Y₂AgCu₄Ga₃ in P4̄m2, No. 115, neutral point defect Ga_Y, 30-atom host supercell, chemical potentials taken from the elemental phases | r2SCAN meta-GGA | defect formation energy: 3.35 eV
Ni₃Cu in Imm2, No. 44, (1 0 0) face, 3.7 Å thick film | HSE06 hybrid DFT | calculated band gap: 0.00 eV
CaSi₃ in I4/mmm, No. 139, point defect Mg_Ca (17-fold site), site fraction 1/16 | GGA-PBEsol | substitutional energy: 1.67 eV
Si₅C in Cm, No. 8, point defect Al_Si (site 3 of 10), site fraction 1/30 | N12 | substitutional energy: 0.19 eV
GeAs2Te4 in R-3m, In substituting for Ge, 1 in 4 | r²SCAN+rVV10 | a-axis length: 4.110 Å | cell parameter along the c axis: 39.98 Å | mean dopant-site bond length (CN = 6): 2.997 Å | volumetric strain based on volume per atom: 0.344 %
Sr2In2O5, (100) film, about 14 Å thick (on the ordered crystal's own axes) | HSE06 hybrid DFT | calculated band gap: 2.62 eV
Hf3AlCN in P-3m1, neutral Hf vacancy (next to 6 N), 48-atom cell, from the pure elements | r2SCAN meta-GGA | defect formation energy: 2.31 eV
InGaWO₆ in P4̄2₁m, No. 113, (1 0 0) face, 4.7 Å thick film | GGA-PBEsol | surface energy per unit area: 0.92 J/m^2
Mg₂TiCuZn₂CdSi₂ in Amm2, No. 38 | PET-MAD-S 1.6 (machine-learned potential) | vt (polycrystal): 2.875 km s⁻¹ | elastic-constant Debye temperature TD: 376.4 K
Pd₄Ag in Immm, No. 71 | rVV10 | D(E) averaged from about 0.2 eV below to about 0.2 eV above EF: 1.721 states/eV per atom
Mg₂La₃Ga₉ in C2/m, No. 12, neutral point defect Mg_Ga (3-fold site), 28-site supercell | GGA-PBEsol | D(E) averaged from about 0.4 eV below to about 0.4 eV above EF: 0.399 states/eV per atom
ZrTaC2 in P4/nmm, (100) surface, 6.4 Å film | GGA-PBEsol | calculated band gap: 0.00 eV
stannite CZGeSe, point defect Cd_Zn, site fraction 1/4 | Hartree-Fock | calculated largest eigenvalue gap in the neighborhood of the Fermi level: 7.519 eV | calculated energy gap between occupied and unoccupied states: 7.519 eV [experimental value: undoped Cu2ZnGeSe4 (I-4): band gap = 1.38 eV (powder, diffuse reflectance)]
TaMn₂Si in Fm3̄m, No. 225 | HSE06 hybrid DFT | magnetization M: 0.25 Bohr magnetons per atom
barium hexafluoronickelate(IV) in R3̄m, No. 166, (112̄0) face, 7.3 Å thick film | SG4 (remark: doubtful: it includes the strain energy of another functional's geometry) | surface energy per unit area: 0.16 J/m^2
MgZrAl in P6̄2m, No. 189, (101̄0) face, 20.4 Å thick film | r2SCAN meta-GGA | D(E) averaged from about 0.2 eV below to about 0.2 eV above EF: 0.673 states/eV per atom
Ca₃Au₂AgIn₃ in P6̄2m, No. 189, (101̄0) face, 6.8 Å thick film | HSE06 hybrid DFT (remark: doubtful) | D(E) averaged from about 0.2 eV below to about 0.2 eV above EF: 0.425 states/eV per atom
Fe₄Pt₅ in I4/mmm, No. 139, (1 1 0) face, 11.4 Å thick film | GGA-PBEsol | D(E) averaged from about 0.2 eV below to about 0.2 eV above EF: 1.025 states/eV per atom | electron spin polarization in an energy window around EF: -54.26 % | largest single-site spin moment (m_max): 3.152 Bohr magnetons
SrLaSi₃ in Cmcm, No. 63, (1 0 0) face, 9.0 Å thick film | HSE06 hybrid DFT | calculated band gap: 0.00 eV
W2Mo5CrN8 in P3m1 | r²SCAN+rVV10 | D(E) averaged from about 0.4 eV below to about 0.4 eV above EF: 0.443 states/eV per atom
HfPdZn₄ in P6/mmm, No. 191, point defect Cd_Zn, site fraction 1/24 | HSE06 hybrid DFT | substitutional energy: 0.54 eV
Ga8TeSe4S3 in P3m1, Cd substituting for Ga (site 1 of 8), 1 in 24 | rVV10 | calculated energy gap between occupied and unoccupied states: 0.000 eV
RhCuAl₂ in Fm3̄m, No. 225, neutral point defect V_Al, 32-atom host supercell, chemical potentials taken from the elemental phases | r2SCAN meta-GGA (remark: doubtful) | defect formation energy: 1.83 eV
Rh₆CoPt₂, (100)-oriented slab, about 11 Å thick, orientation given in the ordered crystal's axes, with ruthenium in place of the outermost rhodium | GGA-PBEsol | D(E) averaged from about 0.2 eV below to about 0.2 eV above EF: 1.523 states/eV per atom | electron spin polarization in an energy window around EF: 3.50 % | largest single-site spin moment (m_max): 1.776 Bohr magnetons